crystal  space group  system  theory  remark  average electron effective mass [m_0]  measured
C6H4N2O4  P2_1/c, No. 14  P = 1.5 GPa  SCAN+rVV10  -  2.37  -
CuKRbP  P2_1/m, No. 11  -  mBJ  -  0.50  -
Cd4Zn2Se3Te3  Cm, No. 8  -  GLLB-SC  -  0.09  -
MnNaKH6  F-43m, No. 216  -  LDA  -  2.16  -
Se2S  C2  -  TASK  doubtful  1.17  -
Ir4Sb4SeS3  R3  -  HSE06  -  0.92  -
BiAs3Se6  P21/m  -  PBEsol  -  0.14  -
Cs4Ag2PBi  Amm2, No. 38  -  MS0  -  0.36  -
In2SrBa2As4  C2/m, No. 12  -  r²SCAN  -  0.25  -
ZnTe (zinc telluride)  Pnma, No. 62  -  r²SCAN  -  0.31  ZnTe (F-43m): electron mass 0.12 m_e (average weighted mass)
AlGa2ScN4  Pm, No. 6  -  r2SCAN+rVV10  -  0.28  -
KAg2PCl6  R3  +2% biaxial strain in the (0001) plane  HSE06  -  0.93  -
Al8C2S7O  Cm, No. 8  +1.5% (010) biaxial strain, out-of-plane dimension fixed  PBEsol  -  0.31  -
ordered Sr0.8Ca0.2Te  R-3m, No. 166  -  TM  -  0.36  -
Sr2Ca2AsBiO  I4mm  -  PBEsol  -  0.18  -
ZnCu2SiS2Se2  Fmm2, No. 42  P = 8 GPa  PBEsol  -  0.17  -
C6H2Br2N2O  P2_12_12_1, No. 19  P = 1 GPa  r2SCAN+rVV10  -  3.75  -
C8H5ClN4  P-1, No. 2  -  HISS  -  1.92  -
C54H58Si2  P-1, No. 2  -  r2SCAN+D3(BJ)  -  1.60  -
SnIn2Si3O11  P1, No. 1  -  r2SCAN+D3(BJ)  -  0.49  -
Al4Au3AgO8  Imm2, No. 44  -  mBJ  -  0.62  -
α-molybdenum(IV) telluride  -  +0.75% equibiaxial strain in (11-20)  rVV10  doubtful  0.56  -
Ag6SbPSe6  R3, No. 146  -  PBEsol+D3(BJ)  -  0.37  -
wurtzite ZnS  P63mc  -1.5% biaxial strain in the (11-20) plane  PBEsol  -  0.18  unstrained ZnS (P63mc): electron mass 0.28 m_e (experimental value quoted from Madelung's 1992 compilation)